Compound & Symmetry & System & Theory & Remark & Result & experimental value \\
\hline
AsSbSTe2 & - & sheet & DFT (PBEsol) & - & cell length a 3.998 Å; mean nearest-neighbour distance 2.783 Å; separation of the outermost nuclei along the surface normal 6.877 Å; minimum first-shell distance around S 2.671 Å; longest center-to-vertex distance in the S coordination polyhedron 2.671 Å & - \\
BaCdNi4O8 & Imm2 & - & PBE+U & - & atomic volume 13.7 Å³ per atom & - \\
ZrN (zirconium nitride) & P6$_{3}$/mmc & -0.8% (0001) biaxial strain & DFT (r2SCAN) & without LO-TO splitting & maximum zone-center phonon frequency (no LO-TO splitting) 623 cm-1 & - \\
In4GaSb5 & Imm2 & +1.2% uniaxial strain along [001] & DFT (PBE) & - & atomic volume 35.3 Å³ per atom & - \\
TlAl$_{2}$P$_{3}$ (thallium aluminum phosphide) & I$\bar{4}$m2 & - & DFT (PBE) & - & directionally averaged hole effective mass (harmonic mean) 0.220 m_e; G$_{H}$ 38.07 GPa; Young's modulus (Voigt–Reuss–Hill average) 96.62 GPa; single-crystal elastic constant C11 130.6 GPa; single-crystal elastic constant C12 28.80 GPa & - \\
tetragonal YOCl & - & - & PET-OMat-S+D3(BJ) (machine-learned potential) & - & atomic volume 16.6 Å³ per atom & volume 16.75 Å³/atom (diffraction) \\
diamond-cubic Ge & - & - & DFT (LDA) & - & G$_{H}$ 54.97 GPa; Young's modulus (Voigt–Reuss–Hill average) 131.8 GPa; single-crystal elastic constant C11 127.6 GPa; single-crystal elastic constant C12 45.38 GPa; single-crystal elastic constant C44 66.75 GPa & shear modulus 54.5 GPa (isotropic aggregate from single-crystal data), Young's modulus 130 GPa, C11 124 GPa (diamond, 298 K, ultrasound), C12 48.26 GPa (diamond, single crystal, 298 K), C44 67.1 GPa (diamond structure) \\
BiPO$_{4}$ & Cmcm & - & DFT (r2SCAN) & - & cell length a 6.994 Å; length of lattice vector b 6.399 Å; cell parameter along the c axis 7.202 Å; calculated density 6.263 g cm⁻³; mean nearest-neighbour distance 1.681 Å & BiPO4 (P21/m): density 6.323 g/cm³ \\
InGa$_{2}$AsSb$_{2}$ & Cm & uniaxially strained by +1.6% along [100] & MACE-MPA-0+D3(BJ) (machine-learned potential) & - & elastic strain energy 1.754 meV/atom; uniaxial normal stress (compression negative) 1.223 GPa & - \\
ZrSiC$_{2}$ & P3m1 & constrained to the TiSiC$_{2}$ lattice & PW91 & - & calculated bandgap energy 0.00 eV & - \\
InGaSn2O6 & R3 & - & DFT (PBEsol) & - & formation energy per atom -1.55 eV per atom & - \\
Li$_{4}$Au$_{2}$AgAl intermetallic & R$\bar{3}$m & - & MACE-MPA-0 (machine-learned potential) & - & atomic volume 15.2 Å³ per atom & - \\
TaNbCo6 & P-6m2 & - & DFT (PBEsol) & - & calculated density 11.23 g cm⁻³; mean nearest-neighbour distance 2.457 Å; cell length a 5.108 Å; cell parameter along the c axis 4.105 Å; mean bond length between the Nb site and its 12 nearest neighbours 2.563 Å & - \\
ordered Hf$_{0.25}$Ti$_{0.75}$C & P$\bar{4}$3m & - & PET-OMAD-S (machine-learned potential) & - & formation energy per atom -0.13 eV per atom & - \\
VWSe$_{2}$Te$_{2}$ & P$\bar{6}$m2 & constrained to the TaWSe$_{2}$Te$_{2}$ lattice & DFT (LDA) & - & net spin moment 0.11 μB/atom & - \\
ordered ZnS$_{0.5}$Se$_{0.5}$ & P3m1 & uniaxially strained by +1% along [11$\bar{2}$0] & DFT (PBE) & - & elastic strain energy 0.480 meV/atom; uniaxial normal stress (compression negative) 0.771 GPa & - \\
AgH$_{4}$SbO$_{4}$ & P2/m & constrained to the AgH$_{4}$AsO$_{4}$ lattice & PBE+D3(BJ) & - & electron effective mass m* 0.51 m_e & - \\
PbGe3Se4 & Cm & +2% biaxial strain in the (010) plane & DFT (PBEsol) & - & longest center-to-vertex distance in the Se coordination polyhedron 3.261 Å; out-of-plane strain normal to (010) -1.230 % & - \\
GeBi3SbTe7 & P3m1 & - & GLLB-SC & - & electron effective mass m* 0.14 m_e & - \\
LaReSbBi & I4/mmm & - & DFT (PBEsol) & - & calculated bandgap energy 0.00 eV & - \\
FePt2Cu & P4/mmm & - & rSCAN & not the ground state & net spin moment 1.04 μB/atom & - \\
AlB$_{3}$N$_{4}$ & P$\bar{4}$m2 & - & GFN1-xTB (tight binding) & - & electron effective mass m* 1.90 m_e & - \\
CdHg$_{3}$Zn$_{2}$S$_{6}$ (cadmium mercury zinc sulfide) & P3m1 & - & PW91 & - & calculated bandgap energy 0.17 eV & - \\
t-HfO$_{2}$ & - & - & DFT (LDA) & doubtful: it includes the strain energy of another functional's geometry & formation energy per atom -3.87 eV per atom & HfO2 (monoclinic, P21/c): formation enthalpy -1144.7 kJ/mol (298 K) \\